Simulation summary

vdW-DF2 gives monoclinic elemental selenium (C2/m) (under an applied pressure of 4 GPa) a V/N of 26.3 Å³ per atom. Experiment gives Se (P21/c) at ambient pressure a volume of 29.81 Å³/atom (299 K, diffraction). HSE06 hybrid DFT gives cubic ordered TaW₀.₅Mo₀.₅ (Fm3̄m) a V/N of 16.6 Å³ per atom. DD-PBE0+SOC predicts that HSbS2 (C2/m) has a computed band gap of 1.92 eV. r2SCAN meta-GGA gives tetragonal InLa₂ (I4/mmm) an enthalpy of formation of -0.43 eV/atom. r2SCAN meta-GGA predicts that orthorhombic TaNbWMn (Imm2) has a V/N of 15.6 Å³ per atom. HSE06 hybrid DFT predicts that orthorhombic MoSiB₄ (Immm) has a computed band gap of 0.00 eV. HSE06 hybrid DFT predicts that trigonal SrSn₂Te₃ (P3̄m1) has a computed direct gap E_g,dir of 1.074 eV. DFT (PBEsol) gives δ-Ni₂Al₃ a V/N of 13.5 Å³ per atom.